Simulation summary

Crystal, Symmetry, Theory, Result, measured
1T-hafnium(IV) selenide, -, PBE+D3(BJ), Hill shear modulus 27.11 GPa; E_VRH 65.31 GPa; stiffness matrix element C11 120.7 GPa; stiffness matrix element C12 23.61 GPa; stiffness matrix element C13 8.94 GPa, -
ZrPd3Si3Ge, Pm, PET-MAD-S 1.6 (machine-learned potential), Hill shear modulus 39.05 GPa; E_VRH 106.1 GPa; Hill-averaged Poisson ratio 0.359; polycrystalline longitudinal sound velocity 4.880 km/s; shear sound speed (polycrystalline) 2.290 km/s; θD^el 305.7 K, -
W4Ta3, C2/m, MACE-MPA-0 (machine-learned potential), Hill shear modulus 103.5 GPa; E_VRH 279.2 GPa, -
ordered Ba0.5Ca0.5O, P-6m2, rigid-ion Morse (force field), Hill shear modulus 35.22 GPa; E_VRH 91.62 GPa; stiffness matrix element C11 110.0 GPa; stiffness matrix element C12 56.19 GPa; stiffness matrix element C13 41.95 GPa; stiffness matrix element C33 206.4 GPa, -
Cs2PbGeCl6, P4/mmm, PET-OMat-S (machine-learned potential), Hill shear modulus 10.78 GPa; E_VRH 28.02 GPa; stiffness matrix element C11 50.47 GPa; stiffness matrix element C12 9.80 GPa; stiffness matrix element C13 9.75 GPa; stiffness matrix element C33 50.04 GPa, -
CdZn5S6, P3m1, PET-OMAD-S (machine-learned potential), Hill shear modulus 29.55 GPa; E_VRH 77.89 GPa; stiffness matrix element C11 110.4 GPa; stiffness matrix element C12 53.84 GPa; stiffness matrix element C13 43.53 GPa; stiffness matrix element C33 141.0 GPa, -
barium aluminum tantalate (Ba2AlTaO6), Fm-3m, DFT (r2SCAN), Hill shear modulus 104.9 GPa; E_VRH 263.1 GPa; Hill-averaged Poisson ratio 0.254; polycrystalline longitudinal sound velocity 6.477 km/s; shear sound speed (polycrystalline) 3.721 km/s, -
face-centered cubic gold, -, EAM (force field), Hill shear modulus 27.58 GPa; E_VRH 78.43 GPa; stiffness matrix element C11 186.7 GPa; stiffness matrix element C12 157.7 GPa; stiffness matrix element C44 42.28 GPa, "shear modulus 27 GPa, Young's modulus 80 GPa (fcc, 293 K), C11 192.9 GPa (fcc, single crystal, 298 K), C12 159 GPa (fcc), C44 42 GPa (cubic, single crystal, 296.5 K)"
InGa2Al3Sb6, Cm, SevenNet-l3i5 (machine-learned potential), Hill shear modulus 16.80 GPa; E_VRH 43.87 GPa, -
HfTaMo2, P4/mmm, PET-OMAD-S (machine-learned potential), Hill shear modulus 38.19 GPa; E_VRH 106.6 GPa; stiffness matrix element C11 246.2 GPa; stiffness matrix element C12 141.1 GPa; stiffness matrix element C13 134.6 GPa; stiffness matrix element C33 231.3 GPa, -
rock-salt germanium(II) sulfide, -, DFT (LDA), Hill shear modulus 56.76 GPa; E_VRH 136.5 GPa; stiffness matrix element C11 211.4 GPa; stiffness matrix element C12 8.92 GPa; stiffness matrix element C44 37.74 GPa; Hill-averaged Poisson ratio 0.202, -
Sr2RuPbO6, P4/mmm, MACE-MPA-0 (machine-learned potential), Hill shear modulus 59.89 GPa; E_VRH 154.2 GPa; stiffness matrix element C11 227.9 GPa; stiffness matrix element C12 70.39 GPa; stiffness matrix element C13 69.67 GPa; stiffness matrix element C33 210.2 GPa, -